Simulation summary

According to r²SCAN, NaCdGaTe3 [Cm] has a directionally averaged hole effective mass (harmonic mean) of 0.914 m_0.
At the HSE level, LaNiSi [Fdd2] shows a density of states within about 0.4 eV of the Fermi energy of 0.553 states/eV per atom.
According to LDA+U, MgZnHgCl$_6$ [Cm] has a G$_{VRH}$ of 10.35 GPa, a Young's modulus (Voigt–Reuss–Hill average) of 27.30 GPa, a maximum phonon frequency at Γ (simulation cell) of 321.1 cm-1 and a Poisson's ratio (Hill) of 0.319.
At the PET-MAD-S 1.6+D3(BJ) (machine-learned potential) level, hexagonal perovskite Ba$_5$Nb$_4$O$_{15}$ (remark: without LO-TO splitting) shows a highest optical phonon frequency at Γ of 852 cm-1.
According to GGA-PBEsol, BeZn$_2$ [I4/mmm] has a mean atomic volume of 12.1 A^3/atom.
According to GGA-PBEsol, YGa$_2$Cu$_3$O$_6$ [C2/m] (remark: doubtful: it relaxed to a cell whose proportions differ from the given one's by over 8%) has a mean atomic volume of 12.2 A^3/atom.
According to GGA-PBEsol, W$_2$Al [P$\bar{3}$m1] has a second-order elastic constant C$_{13}$ of 123.1 GPa, a second-order elastic constant C$_{33}$ of 473.6 GPa, a second-order elastic constant C$_{44}$ of 80.43 GPa, a direction-averaged Drude plasma frequency of 6.072 eV, a bare in-plane plasma frequency ω$_p$,ab of 6.337 eV and an unscreened plasma frequency along c of 5.506 eV.
At the GGA-PBEsol level, AuSnBi [F$\bar{4}$3m] shows a mean carrier speed at the Fermi energy of 7.586 10⁵ m/s.
According to GAM, ordered Mo$_{0.75}$W$_{0.25}$Se$_3$ [R$\bar{3}$] has a mean atomic volume of 23.3 A^3/atom.
According to HISS, ordered In$_{0.5}$Ga$_{0.5}$Sb$_{0.5}$P$_{0.5}$ [P4/nmm] (in the InGaSbAs lattice) has a calculated electronic band gap of 0.00 eV.
At the r²SCAN level, ordered Ba$_{0.5}$Ca$_{0.5}$SbN [P$\bar{4}$m2] (remark: doubtful: two programs disagree under PBEsol) shows an unscreened plasma frequency along c of 1.617 eV and a ρ$_{0λ}$ along c of 90.03 10⁻¹⁶ Ω m².
According to GGA-PBEsol, YPdGa$_2$Al$_4$ [P4/mmm] has a bulk elastic modulus of 98 GPa.
At the r²SCAN level, CaAl$_2$Sb$_2$ [R$\bar{3}$m] (in the CaAl$_2$As$_2$ lattice) shows a mean NN distance of 2.589 angstrom and an avg. NN distance at the Sb site (3 neighbors) of 2.558 angstrom.
At the HSE level, Cs$_2$Al$_2$As$_2$S [C2/m] (under 8 GPa) shows a calculated electronic band gap of 2.10 eV.
At the MACE-MPA-0 (machine-learned potential) level, YAgOSe [P4/nmm] shows an E$_{form}$ of -1.97 eV atom⁻¹.
According to GGA-PBEsol, ordered In$_{0.4}$Al$_{0.6}$P$_{0.8}$As$_{0.2}$ [R3m] has an E$_{form}$ of -0.38 eV atom⁻¹.
At the r²SCAN level, MoSi [Cmcm] shows a λ$_{ep}$ of 0.244 and an electronic mean free path ℓ at room temperature of 8.690 nm.
According to r²SCAN, CaAgP [P6$_3$/mmc] has a mean atomic volume of 20.8 A^3/atom. Experiment gives CaAgP (P-62m) a volume of 19.93 Å³/atom (diffraction).
According to PET-OMat-S (machine-learned potential), ordered ZnS$_{0.6}$Se$_{0.2}$Te$_{0.2}$ [R3m] ((10$\bar{1}$0)-plane biaxial strain: +3%) (remark: without LO-TO splitting) has a highest optical phonon frequency at Γ of 299 cm-1.
At the GGA-PBEsol level, RbInO$_2$ [R$\bar{3}$m] shows a mean atomic volume of 15.4 A^3/atom.
According to GGA-PBEsol, GeTe3 [P4/mmm] has a bulk elastic modulus of 56 GPa.
At the r2SCAN+rVV10 level, BaPt$_2$ [Fd$\bar{3}$m] shows a mean atomic volume of 20.9 A^3/atom.
At the GGA-PBEsol level, La4Ga4SeS [C2/m] shows a bulk elastic modulus of 76 GPa.
According to LDA, NiAl$_7$ [Fm$\bar{3}$m] (in the TiAl$_7$ lattice) has a calculated electronic band gap of 0.00 eV.
At the mBJ level, RbBiTe$_2$ [R$\bar{3}$m] shows a m$_e$* of 0.21 m_0.
At the N12 level, AuInTe$_2$ [I$\bar{4}$2d] shows a calculated electronic band gap of 0.00 eV.
At the MS2 level, Sc$_3$TiSn$_2$N$_2$ [P3m1] shows a mean atomic volume of 16.2 A^3/atom.
According to rVV10, ZrSe$_5$ [Cmcm] has a mean atomic volume of 27.1 A^3/atom.
At the GGA-PBEsol level, Ta2AlC [R3m] shows a density of states within about 0.2 eV of the Fermi energy of 0.335 states/eV per atom and a mean carrier speed at the Fermi energy of 5.631 10⁵ m/s.
According to GGA-PBEsol, ordered Ba$_{1.5}$Sr$_{0.5}$PbS$_4$ [C2] (in the Ba$_3$SrSn$_2$S$_8$ lattice) (remark: without LO-TO splitting) has a highest optical phonon frequency at Γ of 306 cm-1.
At the LDA level, MgSnBr$_6$ [R$\bar{3}$] ((0001)-plane biaxial strain: -1.5%) shows a mean atomic volume of 26.1 A^3/atom.
According to mBEEF, BaBe$_2$P$_2$ [I4/mmm] has a mean atomic volume of 18.0 A^3/atom.